r²SCAN+D3 predicts that PdErSb (space group F-43m, no. 216) has a formation energy per atom of -1.25 eV atom⁻¹.
HSE06+D3 predicts that ZnEu$_{2}$Ge$_{2}$OS$_{6}$ (space group P-42$_{1}$m, no. 113) has a formation energy per atom of -1.43 eV atom⁻¹.
RPBE predicts that Au$_{2}$LaGe$_{2}$ (space group I4/mmm, no. 139) has a formation energy per atom of -0.59 eV atom⁻¹.
r2SCAN gives Sc5Pb3 (space group P63/mcm) a net spin moment of 0.07 μB/atom.
revPBE predicts that Au$_{2}$Hf (space group I4/mmm, no. 139) has a net spin moment of 0.00 μB/atom.
r²SCANh predicts that TiOBr (space group Pmmn, no. 59) (cell and atomic positions from r²SCAN+U+rVV10) has a calculated smallest direct gap of 1.66 eV. As measured, it has an optical gap of 2.0 eV (roughly, between 4 and 300 K, by optical transmittance, on a single crystal).
r2SCAN gives AlHfAu$_{2}$ (space group Fm-3m, no. 225) a cell volume per atom of 17.7 Å3/atom.
LDA predicts that CrB (space group Cmcm, no. 63) has a cell volume per atom of 7.9 Å3/atom. Measurements on CrB (Cmcm) find a volume of 8.50 Å³/atom (diffraction).